SevenNet-l3i5 (machine-learned potential) run on Nb10CoRh (C2/m) finished: energy of formation = 0.0 eV per atom
r2SCAN run on Al2Si2SO5 (Cm) finished: volume = 12 Å³ per atom
HSE12s run on Al9CuAg2 (P-3m1) finished: calculated band gap = 0.0 eV
PET-OMat-S (machine-learned potential) run on WV6O12 (R-3), with the lattice vectors of In6WO12 finished: lowest optical phonon at the zone centre (negative if imaginary) = -71.64 cm⁻¹
HSE06 run on D022 Pd3Ta finished: volume = 15 Å³ per atom [experimental value: volume = 15.01 Å³/atom (diffraction)]
r2SCAN run on ordered Hg0.125Zn0.875S (P3m1) (remark: without LO-TO splitting) finished: top optical phonon = 341 cm⁻¹
PBEsol run on TeO3 (P6_322) finished: volume = 11 Å³ per atom [experimental value: TeO3 (R-3c): volume = 11.27 Å³/atom (diffraction)]
GAM run on Ga5P2AsSb2 (I-4m2) finished: lowest optical phonon at the zone centre (negative if imaginary) = 49.34 cm⁻¹
rVV10 run on InSnGaF6 (P3) finished: volume = 16 Å³ per atom
r2SCAN run on Na2AgBi (Cmcm) finished: volume = 27 Å³ per atom
PBEsol+U run on Au3NbSeTe3 (R3m) finished: mean electron mass = 0.36 electron masses
PBEsol run on Zn3Co6Si2Ge (Cmmm), under biaxial strain of +2% in the (001) plane finished: lowest optical phonon at the zone centre (negative if imaginary) = 116.8 cm⁻¹